Calculated properties

crystal; space group; system; experiment; theory; remark; result
Mg2SeS; R3m; -; -; HSE06 hybrid DFT; -; computed VBM–CBM gap 3.73 eV
YNiC₂; Amm2; -; -; r2SCAN meta-GGA; -; "spectral bandwidth of optical hyperbolicity 0.68 eV; C* (CIE L*C*h) 8; lightness in CIE L*a*b* colour space 68; colour coordinate a* 4; CIELAB yellow-blue coordinate b* 7.1; minimum plasma energy over polarizations 1.89 eV"
Y₂ReC₂; Pnma; (011) facet; -; r2SCAN meta-GGA; -; WF 2.29 eV
chalcopyrite ZnSnP₂; -; -; thermal conductivity = 4.2 W/(m K) (polycrystal, 300 K, flash thermal diffusivity); Boltzmann equation in r²SCAN+rVV10; -; "off-diagonal share of the lattice thermal conductivity at 300 K from r2SCAN Boltzmann transport 0.43 %; κ_L,max/κ_L,min at 300 K (r2SCAN, BTE) 1.03; κ_lat along the lowest-conductivity axis (T = 300 K, BTE, r²SCAN) 39.87 W/mK; mean relative phonon linewidth at 300 K (BTE, r2SCAN) 0.34 %; orientation-averaged phonon thermal conductivity at 300 K from r²SCAN Boltzmann transport calculations 40.28 W/mK; orientationally averaged lattice contribution to the thermal conductivity for a crystallite size of 20 nm at 300 K (vdW-corrected r2SCAN) 4.4 W/mK"
ilmenite-type MgSnO3; R-3; -; -; r²SCAN+rVV10; -; bulk modulus 164 GPa
GeMoO₄; I4₁md; -; -; Boltzmann equation in r²SCAN; without scattering by electrons or spins; "lattice thermal conductivity anisotropy κ_max/κ_min at 300 K (r2SCAN) 1.7; smallest principal value of the lattice thermal conductivity tensor at 300 K calculated with the r²SCAN functional 18.44 W/mK; orientation-averaged phonon thermal conductivity at 300 K from r²SCAN Boltzmann transport calculations 22.74 W/mK"
TlSbO4; P21/c; element: Tl; -; r²SCAN, harmonic; -; "softest optical mode frequency at the Γ point (r2SCAN, negative for an unstable mode) 60 cm-1; max. phonon frequency at q = 0 (r2SCAN, without NAC) 758 cm-1; lowest cell-doubling phonon frequency (r2SCAN, negative if imaginary) 37 cm-1; softest unstable phonon frequency calculated with the r2SCAN functional (negative, or 0 if there is none) 0 cm-1; r²SCAN maximum phonon frequency ω_max 758 cm-1; average phonon frequency (r2SCAN) 346 cm-1"
Ca4MgAl2Si3O14; P1; (100) surface; -; r2SCAN meta-GGA; may be polar; surface energy γ 2.07 J m-2
perovskite YTiO₃; -; (201) facet; -; r2SCAN meta-GGA; may be polar; surface energy γ 1.53 J m-2
NaTa₃O₈; Ibam; -; -; HSE06 hybrid DFT; -; "κ_ph(300 K) along a from HSE06 Boltzmann transport calculations 3.99 W/mK; lattice thermal conductivity along the b axis at 300 K from the Boltzmann transport equation with HSE06 2.95 W/mK; HSE06 lattice thermal conductivity κ_lat in the c direction at 300 K from the phonon Boltzmann equation 2.69 W/mK; Λ_50 at 300 K (phonon BTE, HSE06) 7.5 nm; average lattice thermal conductivity without isotope scattering at 300 K from the Boltzmann transport equation using HSE06 3.21 W/mK; four-phonon scattering fraction for heat-carrying phonons at 300 K (BTE, HSE06) 12.1 %"
Sr₃Al₂P₄; C2/c; -; -; r2SCAN meta-GGA; -; "TDDFT absorption depth at 30.4 nm 53.4 nm; TDDFT absorption depth at 58.4 nm 21.3 nm; TDDFT reflectance at 30.4 nm 0.54 %; TDDFT reflectance at 58.4 nm 1.9 %"
TiHg; P4/mmm; -; volume = 18.29 Å³/atom (diffraction); r2SCAN meta-GGA; -; atomic volume 18.6 Å^3/atom
Hf₂SnC MAX phase; -; -; -; linear response in r²SCAN; -; electron-phonon coupling constant 0.41
CdBiAs; P1; -; -; r²SCAN+rVV10; -; atomic volume 27.4 Å^3/atom
CuGeAsSe; R3m; -; -; Boltzmann equation in r²SCAN; -; "off-diagonal share of the lattice thermal conductivity at 300 K from r2SCAN Boltzmann transport 1.00 %; mean phonon Γ/ω (r2SCAN, 300 K) 1.5 %"
Hf2ZrN4; Cmcm; -; -; r²SCAN with independent particles and HSE06's gap, at long wavelengths; -; "zero-frequency birefringence at the independent-particle level 0.394; long-wavelength refractive index (IPA) 3.10"